First-principles data

According to r²SCAN0, monoclinic strontium chromate has a calculated minimum vertical gap between the valence and conduction bands of 5.52 eV.
According to HSE06 with spin-orbit coupling, NaGe3P3 (Pmc21) (on the r2SCAN structure) has a calculated minimum vertical gap between the valence and conduction bands of 2.07 eV.
According to HISS, KF (Fm-3m) (on the r2SCAN structure) has a calculated minimum vertical gap between the valence and conduction bands of 9.41 eV. Measurements on KF (Fm-3m) find a band gap of 11.0 eV (rock-salt, approximate).
According to G₀W₀@PBE, columbite calcium metaniobate (on the r2SCAN structure) has a calculated minimum vertical gap between the valence and conduction bands of 5.78 eV.
According to G₀W₀@PBE, rhombohedral silver tantalate (R3c) (on the r2SCAN structure) has a calculated minimum vertical gap between the valence and conduction bands of 3.60 eV.
According to HSE06, corrected for spin-orbit coupling, cubic Bi1 La1 Pd1 (F-43m) has a calculated minimum vertical gap between the valence and conduction bands of 0.70 eV.
At the B3LYP level, KYbSiS4 (P21) shows a calculated minimum vertical gap between the valence and conduction bands of 1.80 eV.
At the r²SCAN0 level, tetragonal Ge2 Na2 Se6 Zn1 (I4/mcm) (on the r2SCAN+rVV10 structure) shows a calculated minimum vertical gap between the valence and conduction bands of 3.28 eV.
According to rVV10, monoclinic TaCl5 (tantalum pentachloride) (C2/m) has a calculated minimum vertical gap between the valence and conduction bands of 2.61 eV.
According to HISS, orthorhombic Cs1 O6 Sc1 Se2 (Pnma) (on the r2SCAN structure) has a calculated minimum vertical gap between the valence and conduction bands of 6.64 eV. Experimentally, Cs1 O6 Sc1 Se2 (Pnma) has an optical gap of 5.2 eV (298 K, UV-vis diffuse reflectance).
At the revPBE+D3 level, rock-salt silver bromide (Fm-3m) shows a calculated minimum vertical gap between the valence and conduction bands of 2.78 eV. As measured, AgBr (phase not stated) has a smallest direct gap of 4.44 eV (4.2 K, exciton peak plus binding energy, optical absorption).
According to an optimally tuned hybrid with spin-orbit coupling, NaInTe2 (I4/mcm) (on the r2SCAN+rVV10 structure) has a calculated minimum vertical gap between the valence and conduction bands of 1.80 eV.
According to evGW0, monoclinic Sr2CaWO6 (on the r2SCAN structure) has a calculated minimum vertical gap between the valence and conduction bands of 5.58 eV. In experiments on Sr2CaWO6 (P21/c), the optical gap is 3.6 eV (at room temperature, from the onset of optical absorption).
According to LAK, rhombohedral Ca3 Li1 O6 Os1 (R-3c) has a calculated minimum vertical gap between the valence and conduction bands of 2.13 eV.
At the HLE17 level, T′-phase neodymium cuprate (on the r2SCAN+U structure) (remark: 4f levels left out) shows a calculated minimum vertical gap between the valence and conduction bands of 0.60 eV.
At the r²SCAN0 level, (NH4)6Sb4(SO4)3F12 (P3) shows a calculated minimum vertical gap between the valence and conduction bands of 6.56 eV.
At the r²SCANh level, orthorhombic Ba3 Dy2 P4 S16 (Pbcn) (remark: 4f levels left out) shows a calculated minimum vertical gap between the valence and conduction bands of 3.41 eV.
At the RPBE level, Na2Ti3O7 (P21/m) shows a calculated minimum vertical gap between the valence and conduction bands of 3.04 eV. In the lab, it shows an optical gap of 3.7 eV (pristine, undoped, UV-vis diffuse reflectance).
According to SCAN, monoclinic BaGa4Se7 (BGSe) (Pc) has a calculated minimum vertical gap between the valence and conduction bands of 2.00 eV. In the lab, it shows a band gap of 2.64 eV.
At the G₀W₀@HSE06 level, Ba3Ho2P4S16 (Pbcn) (on the r2SCAN structure) (remark: 4f levels left out) shows a calculated minimum vertical gap between the valence and conduction bands of 4.38 eV.
At the revPBE+D3 level, CaPtO3 (Cmcm) shows a calculated minimum vertical gap between the valence and conduction bands of 1.37 eV.
According to r²SCANh, CaCuP2O7 (P21/c) has a calculated minimum vertical gap between the valence and conduction bands of 3.23 eV.
According to DD-RSH-CAM with spin-orbit coupling, orthorhombic La3 Lu1 Se6 (Pnnm) (on the r2SCAN+rVV10 structure) has a calculated minimum vertical gap between the valence and conduction bands of 1.04 eV. As measured, it has a band gap of 1.26 eV (powder, diffuse reflectance).
According to DFT-LDA, monoclinic LiV3O8 (lithium trivanadate) (P21/m) has a calculated minimum vertical gap between the valence and conduction bands of 1.92 eV.